Simulation summary

hexagonal Pd1 Sb1 Sr1 (P-6m2), +2% axial strain in the [1-100] direction; DFT (LDA); V/N 25.5 Å^3/atom
CaCdSe2 (P4/mmm), on the lattice of CaMgSe2; DFT-r2SCAN; mean nearest-neighbour distance 2.866 Å; mean distance between the cadmium site and the 6 closest atoms 2.867 Å
Y8Si5C (I-4), +1.2% biaxial strain in the (001) plane; DFT-r2SCAN; N(E) within ~0.4 eV of EF 0.343 states/eV per atom; E_strained − E_unstrained 3.660 meV atom⁻¹; avg. in-plane stress (+ = tension) 2.033 GPa
Ga4Al2N4SbP (Cm); PBEsol+D3 (remark: doubtful: it includes the strain energy of another functional's geometry); formation enthalpy -0.38 eV/atom
orthorhombic AuSb2 (gold diantimonide) (Pnnm); DFT-PBEsol; V/N 25.9 Å^3/atom [measured: AuSb2 (Fm-3m): volume = 24.57 Å³/atom (diffraction)]
tetragonal Au1 Ga2 La3 (P4/mmm), -2.25% (001) biaxial strain; optPBE-vdW; N(E) within ~0.2 eV of EF 0.990 states/eV per atom; E_strained − E_unstrained 2.620 meV atom⁻¹; avg. in-plane stress (+ = tension) -0.590 GPa
monoclinic Fe1 S1 Sb1 (P21/c); DFT-PBEsol (remark: without LO-TO splitting); ω_max(Γ) 429 cm^-1
rhombohedral Nb2 W5 (R-3m), +1% (0001) biaxial strain; PET-MAD-S 1.6 (machine-learned potential); E_strained − E_unstrained 3.638 meV atom⁻¹; avg. in-plane stress (+ = tension) 3.521 GPa
InCoF6 (R-3); DFT (LDA); N(E) within ~0.2 eV of EF 0.951 states/eV per atom; DOS spin polarization near EF -99.70 %; largest single-site spin moment (m_max) 3.083 Bohr magnetons
monoclinic Ba1 O12 Sr1 Ta4 (P2/m); SOGGA; modulus of rigidity (Hill average) 62.28 GPa; Young's modulus (Voigt–Reuss–Hill average) 161.2 GPa; highest Gamma-point phonon wavenumber of the calculated cell 839.7 cm^-1; Poisson's ratio νH in the Hill approximation 0.294; polycrystalline longitudinal elastic wave velocity vl 5.223 km s⁻¹; vt (polycrystal) 2.819 km s⁻¹
trigonal Ag2 Ca1 Se2 (P-3m1), lattice fixed to that of SrAg2Se2; HSE12s; calculated energy band gap 1.50 eV
HfRuI6 (P-31m), +1.5% biaxial strain in the (0001) plane; HSE06+D3; V/N 39.0 Å^3/atom
ZnInF6 (R-3), +1.8% shear strain between [0001] and [1-100]; DFT-r2SCAN; frequency of the lowest Γ-point optical mode (negative values denote imaginary frequencies) 112.0 cm^-1
tetragonal H2 S1 Sr2 (I4/mmm), lattice fixed to that of Ba2SH2; DFT-PBEsol; frequency of the lowest Γ-point optical mode (negative values denote imaginary frequencies) 28.28 cm^-1
orthorhombic B2 Co1 Ni1 (Amm2), under 12 GPa pressure; HSE12s; calculated energy band gap 0.00 eV
tetragonal Ag1 Al1 S4 Sn1 (I-4), -0.8% (001) biaxial strain; PET-OMat-S (machine-learned potential); V/N 24.6 Å^3/atom
rhombohedral Ga1 H6 Y1 (R-3m), -1% (0001) biaxial strain; DFT-PBEsol (remark: without LO-TO splitting); ω_max(Γ) 1496 cm^-1
rhombohedral Al1 As7 Ga5 In1 (R3m); DFT-r2SCAN; frequency of the lowest Γ-point optical mode (negative values denote imaginary frequencies) 32.75 cm^-1
trigonal As2 Ca1 Cu2 (P-3m1); PET-OMat-S (machine-learned potential) (remark: doubtful: the cell is unstable against strain in DFT); bulk elastic modulus 62 GPa
tetragonal Cl5 Cs4 Tl1 (I4), +2.4% axial strain in the [100] direction; DFT (LDA); calculated minimum direct band gap 4.086 eV
SrSnN (P4/nmm); DFT-r2SCAN; ρph(300 K) in the ab plane 11.84 μΩ-cm; phonon-limited resistivity along the c axis at room temperature 222.4 μΩ-cm; electron-phonon interaction constant lambda 0.419; mean free path of electrons at room temperature 13.85 nm
orthorhombic Li1 Se3 Sr1 Y1 (Cmcm); DFT-PBEsol; mean electronic dielectric constant ε∞ 6.621; long-wavelength refractive index n∞ averaged over polarisation directions 2.573
trigonal Ag1 Cl6 Ir1 Tl2 (P-3m1); DFT-r2SCAN; formation enthalpy -0.91 eV/atom
tetragonal Hg5 S2 Se1 Te2 (I-4m2); Stillinger-Weber (force field) (remark: without LO-TO splitting); ω_max(Γ) 333 cm^-1
FeCo2GaC (P4/mmm); DFT-r2SCAN; lattice constant a 3.763 Å; unit cell dimension c 3.740 Å; ρ 8.012 g/cm3; mean nearest-neighbour distance 2.031 Å; mean Ga–neighbor distance (12 nearest neighbors) 2.655 Å
orthorhombic Pd2 Pt1 (Cmcm); r2SCAN+SOC; V/N 15.0 Å^3/atom
orthorhombic La3 Si1 Zn2 (Cmmm), lattice fixed to that of La3Zn2Ga; DFT-HSE06; N(E) within ~0.2 eV of EF 0.684 states/eV per atom
Na2TlPBr6 (R-3); MACE-MPA-0 (machine-learned potential); frequency of the lowest Γ-point optical mode (negative values denote imaginary frequencies) 14.78 cm^-1
tetragonal Ba1 N1 Ru1 (P42/mmc); MACE-MPA-0 (machine-learned potential); formation enthalpy -0.17 eV/atom
h-yttrium indate; vdW-DF2; V/N 15.1 Å^3/atom [measured: volume = 13.86 Å³/atom (diffraction)]
hexagonal Ag1 Bi1 Eu1 (P63mc); DFT-r2SCAN; N(E) within ~0.2 eV of EF 0.228 states/eV per atom; DOS spin polarization near EF 98.51 %; largest single-site spin moment (m_max) 6.951 Bohr magnetons
LaAgMgIn4 (P4/mmm); SOGGA; formation enthalpy -0.30 eV/atom